Simulation summary

crystal & symmetry & system & method & result & experimental value \\
\hline
Ca2 Ge1 Si1 Sr2 & No. 31 & yttrium-on-calcium substitution (next to 1 Ge and 3 Si), 1 of 8 replaced & GGA-PBEsol & a 4.900 Å; cell parameter along the b axis 7.990 Å; c-axis length 9.010 Å; mean distance between the dopant and its 4 nearest neighbours 2.934 Å; atomic volume change ΔΩ/Ω0 -0.606 % & - \\
Mg2 O8 Sn3 & No. 186 & gold-on-magnesium substitution (6-fold site), 1 of 4 replaced & r²SCAN & a 6.289 Å; c-axis length 9.621 Å; mean distance between the dopant and its 6 nearest neighbours 2.309 Å; atomic volume change ΔΩ/Ω0 4.548 % & - \\
ordered Ge₀.₅Si₀.₅O₂ & No. 5 & bismuth-on-germanium substitution, 1 of 6 replaced & GGA-PBEsol & a 9.017 Å; cell parameter along the b axis 5.114 Å; c-axis length 8.573 Å; mean distance between the dopant and its 4 nearest neighbours 2.108 Å; atomic volume change ΔΩ/Ω0 4.387 % & - \\
CdI2-type SnSe₂ & - & - & PBE+D3(BJ) & a 3.835 Å; c-axis length 5.998 Å; density 6.013 g cm⁻³; average nearest-neighbor distance 2.727 Å; average layer spacing d_avg 5.998 Å & a = 3.81, c = 6.133 Å (hexagonal layered, powder X-ray diffraction), density = 6.01 g/cm³ (trigonal) \\
Mo2 Ta2 W3 & No. 42 & - & GGA-PBEsol & a 3.169 Å; cell parameter along the b axis 4.512 Å; c-axis length 31.37 Å & - \\
Nb1 S2 Se2 W1 & No. 8 & - & PBE+D3(BJ) & a 12.27 Å; cell parameter along the b axis 3.293 Å; c-axis length 5.714 Å; density 7.266 g cm⁻³; average nearest-neighbor distance 2.460 Å; angle β between the conventional lattice vectors a and c 98.97 ° & - \\
La1 O6 Rb1 Sn2 & No. 123 & - & GGA-PBE & a 4.122 Å; c-axis length 8.282 Å; density 6.581 g cm⁻³; average nearest-neighbor distance 2.222 Å; mean bond length at the Rb site for 12-fold coordination 3.067 Å & - \\
S4 Sn1 W1 & No. 51 & - & PBE+D3(BJ) & a 11.15 Å; cell parameter along the b axis 3.347 Å; c-axis length 6.408 Å; density 5.981 g cm⁻³; average nearest-neighbor distance 2.442 Å; mean bond length at the Sn site for 6-fold coordination 2.700 Å & - \\
Au3In2Sb & C2/m & - & GGA-PBEsol & a 8.656 Å; cell parameter along the b axis 5.233 Å; c-axis length 5.762 Å; density 12.44 g cm⁻³; average nearest-neighbor distance 2.840 Å; angle β between the conventional lattice vectors a and c 105.4 ° & - \\
Ir1 O5 W1 & No. 38 & - & GGA-PBE & a 3.788 Å; cell parameter along the b axis 3.951 Å; c-axis length 12.45 Å & - \\
ordered GaSe₀.₇₅S₀.₂₅ & No. 156 & (0001) biaxial strain, ε∥ = +2% & PBE+D3(BJ) & a 3.813 Å; c-axis length 15.53 Å & - \\
Ba1 Ca1 Hf2 O6 & No. 121 & - & GGA-PBEsol & a 5.725 Å; c-axis length 8.318 Å; density 7.680 g cm⁻³; average nearest-neighbor distance 2.186 Å; mean bond length at the Hf site for 6-fold coordination 2.083 Å & - \\